With rSCAN, we obtain for cubic perovskite BTO (remark: doubtful) a hole eff. mass (directional harmonic avg.) of 1.177 m₀.

Calculations on Ge3Si7 (Cm) with RPBE yield a hole eff. mass (directional harmonic avg.) of 0.176 m₀.

Calculations on α-BiB3O6 (C2) (+2.25% biaxial strain in the (100) plane, other dimensions held) with GGA-PBEsol (remark: doubtful) yield a hole eff. mass (directional harmonic avg.) of 1.681 m₀.

Calculations on cubic perovskite barium zirconate (uniaxial strain ∥ [110]: -1.6%) with r²SCAN (remark: doubtful) yield a hole eff. mass (directional harmonic avg.) of 1.216 m₀.

Calculations on 3R-tungsten disulfide ((0001) in-plane biaxial strain of -2.4%) with PBE+D3(BJ) yield a hole eff. mass (directional harmonic avg.) of 0.740 m₀, a strain energy E_s of 20.17 meV/atom and an average in-plane stress (tensile positive) of -7.929 GPa. In experiments on WS2 (single-layer 2H, P63/mmc), the hole mass is 0.45 m_e (monolayer, doped, 85 K, ARPES).

With GGA-PBEsol, we obtain for Na2HfMoO6 (sodium hafnium molybdenum oxide) (R3, no. 146) (remark: doubtful) a hole eff. mass (directional harmonic avg.) of 4.180 m₀.

With GGA-PBE, we obtain for Sn3GeSi2N8 (Pm, no. 6) (remark: doubtful) a hole eff. mass (directional harmonic avg.) of 1.949 m₀.

With GGA-PBEsol, we obtain for InAlS3 (P63/mmc) a hole eff. mass (directional harmonic avg.) of 0.727 m₀.

With optB88-vdW, we obtain for AuBiNF (P3m1) a hole eff. mass (directional harmonic avg.) of 1.469 m₀.

With PBE+D3(BJ), we obtain for As2SeTe2 (R-3m) (remark: doubtful: the gap is so narrow that the bands may be inverted) a hole eff. mass (directional harmonic avg.) of 0.096 m₀.

Calculations on TaVNb2O10 (tantalum vanadium niobium oxide) (Cm, no. 8) with GGA-PBEsol yield a hole eff. mass (directional harmonic avg.) of 2.990 m₀.

With r²SCAN, we obtain for wurtzite CdS (P63mc) (+6.75% shear strain between [11-20] and [0001]) a hole eff. mass (directional harmonic avg.) of 0.414 m₀, a strain energy E_s of 5.320 meV/atom and a shear component of the stress tensor of 0.995 GPa. When unstrained CdS (P63mc) is measured, the hole mass is 0.8 m_e (300 K).

Calculations on Al2TeSe (P3m1, no. 156) with DFT-LDA yield a hole eff. mass (directional harmonic avg.) of 0.302 m₀.

Calculations on hexagonal lanthana (P-3m1, no. 164) with PBE+D3(BJ) (remark: doubtful) yield a hole eff. mass (directional harmonic avg.) of 1.971 m₀.

With GGA-PBE, we obtain for NaAsF4 (Cmmm, no. 65) (remark: doubtful) a hole eff. mass (directional harmonic avg.) of 2.875 m₀.

Calculations on CdY2S4 thiospinel (at p = 0.5 GPa) with r²SCAN yield a hole eff. mass (directional harmonic avg.) of 0.564 m₀.

Calculations on GeC5 (P3m1, no. 156) ((0001) in-plane biaxial strain of +2.4%) with GGA-PBEsol yield a hole eff. mass (directional harmonic avg.) of 0.440 m₀, a strain energy E_s of 18.26 meV/atom and an average in-plane stress (tensile positive) of 15.43 GPa.

Calculations on ScBiAl2O6 (scandium bismuth aluminum oxide) (R3, no. 146) (uniaxial strain ∥ [0001]: -0.8%) with GGA-PBE yield a hole eff. mass (directional harmonic avg.) of 1.678 m₀, a strain energy E_s of 0.539 meV/atom and a stress along the uniaxial loading direction (positive for tension) of -1.678 GPa.

With GGA-PBEsol, we obtain for InAlN2 (P3m1) (+0.5% biaxial strain in the (0001) plane) a hole eff. mass (directional harmonic avg.) of 0.403 m₀, a strain energy E_s of 0.680 meV/atom and an average in-plane stress (tensile positive) of 1.579 GPa.

Calculations on Ga5Al3N8 (gallium aluminum nitride) (Cm, no. 8) (uniaxial strain ∥ [001]: +2%) with GGA-PBEsol yield a hole eff. mass (directional harmonic avg.) of 0.549 m₀, a strain energy E_s of 3.491 meV/atom and a stress along the uniaxial loading direction (positive for tension) of 5.185 GPa.

With DFT-LDA, we obtain for W2SSeTe2 (P3m1) (+1.5% biaxial strain in the (0001) plane) (remark: doubtful: the gap is so narrow that the bands may be inverted) a hole eff. mass (directional harmonic avg.) of 0.705 m₀.

Calculations on Cu2InGaO4 (copper indium gallium oxide) (Pnnm, no. 58) with BLYP (remark: doubtful: the gap is so narrow that the bands may be inverted) yield a hole eff. mass (directional harmonic avg.) of 3.522 m₀.

With vdW-DF-cx, we obtain for Sr2HfTiO6 (strontium hafnium titanium oxide) (Amm2, no. 38) ((001) in-plane biaxial strain of +0.75%) (remark: doubtful) a hole eff. mass (directional harmonic avg.) of 1.351 m₀.

Calculations on Ge2Sc2Se5 (P-3m1, no. 164) with DFT-LDA yield a hole eff. mass (directional harmonic avg.) of 0.767 m₀.

With GGA-PBEsol, we obtain for Ti3GeO8 (Cm, no. 8) ((100) in-plane biaxial strain of -1.5%) (remark: doubtful) a hole eff. mass (directional harmonic avg.) of 2.451 m₀.

Calculations on Mg2SiGeO6 (Cm, no. 8) with GGA-PBEsol (remark: doubtful) yield a hole eff. mass (directional harmonic avg.) of 2.156 m₀.

With GGA-PBE, we obtain for a sheet of Bi2Te2Se (+1% biaxial strain in its plane) a hole eff. mass (directional harmonic avg.) of 0.532 m₀, a strain energy E_s of 1.361 meV/atom and an average in-plane stress (tensile positive) of 0.670 N/m.

With rSCAN, we obtain for InAlScYN4 (Cm, no. 8) (uniaxial strain ∥ [001]: -2.4%) a hole eff. mass (directional harmonic avg.) of 0.671 m₀.

Calculations on α-PbO2-type germania (Pbcn, no. 60) with r²SCAN+rVV10 yield a hole eff. mass (directional harmonic avg.) of 0.922 m₀.

With WC, we obtain for ZnBe2N2 (P-3m1) a hole eff. mass (directional harmonic avg.) of 0.630 m₀.

With r²SCAN, we obtain for K2AgI3 (potassium silver iodide) (P-3m1, no. 164) (remark: doubtful) a hole eff. mass (directional harmonic avg.) of 1.256 m₀.

With GGA-PBE, we obtain for alpha-ruthenium tetraphosphide (P2_1/c, no. 14) (remark: doubtful) a hole eff. mass (directional harmonic avg.) of 0.579 m₀.